Simulation summary

At the HSE06 level, the (10-10) Nb2CoAl3 surface (#194) (slab thickness = 8.9 Å) shows a density of states within about 0.2 eV of the Fermi level of 0.363 states/eV per atom.
According to r2SCAN-L, a sheet of Ti2SiAsTe2 (P-4m2) (2 layers) has a density of states within about 0.2 eV of the Fermi level of 0.347 states/eV per atom.
According to PBEsol, the (010) surface of PtSi2 (Pnnm) (12.0 Å film) has a density of states within about 0.2 eV of the Fermi level of 0.436 states/eV per atom.
According to HSE06, the (001) CV2 surface (#60) (slab thickness = 5.0 Å) has a density of states within about 0.2 eV of the Fermi level of 0.245 states/eV per atom.
At the PBEsol level, the (001) Rh2In5 surface (#12) (slab thickness = 14.3 Å) shows a density of states within about 0.2 eV of the Fermi level of 0.468 states/eV per atom.
At the HSE06 level, the (010) YPtAg surface (#63) (slab thickness = 19.0 Å) shows a density of states within about 0.2 eV of the Fermi level of 0.355 states/eV per atom.
According to HSE06, the (001) LaRh4Sn6 surface (#121) (slab thickness = 14.4 Å) has a density of states within about 0.2 eV of the Fermi level of 0.418 states/eV per atom.
According to PBEsol+SOC, L10 FeNi has a density of states within about 0.2 eV of the Fermi level of 0.646 states/eV per atom, a largest spin moment on one atom of 2.559 μB and a largest orbital moment on one atom, in size of 0.052 μB. When FeNi (alloy, Fm-3m) is measured, the ordered moment is 2.6 μB (for Fe, neutron diffuse scattering).
According to LDA, Y2Ni2Ga (#71) has a density of states within about 0.2 eV of the Fermi level of 0.738 states/eV per atom.
At the r2SCAN level, the (010) Mo3GeSi5 surface (#44) (slab thickness = 19.3 Å) shows a density of states within about 0.2 eV of the Fermi level of 0.309 states/eV per atom.
According to r2SCAN+rVV10, Ni2CuAl5 (R3m) has a density of states within about 0.2 eV of the Fermi level of 0.394 states/eV per atom.
At the PBEsol+SOC level, the (010) surface of CeY3S6 (P21/m) (3.9 Å film) shows a density of states within about 0.2 eV of the Fermi level of 0.824 states/eV per atom, a largest spin moment on one atom of 0.846 μB and a largest orbital moment on one atom, in size of 0.841 μB.
At the PBEsol level, the (100) surface of SrCaAg (I4mm) (5.7 Å film) shows a density of states within about 0.2 eV of the Fermi level of 0.849 states/eV per atom.
According to r2SCAN+SOC, LaAuGe (#187) has a density of states within about 0.2 eV of the Fermi level of 0.556 states/eV per atom and a mean Fermi velocity of 3.123 10⁵ m/s.
According to PBEsol, LaRhNP (#129) has a density of states within about 0.2 eV of the Fermi level of 0.411 states/eV per atom.
According to SOGGA, the (101) MgY8S4 surface (#87) (slab thickness = 3.7 Å) has a density of states within about 0.2 eV of the Fermi level of 1.486 states/eV per atom.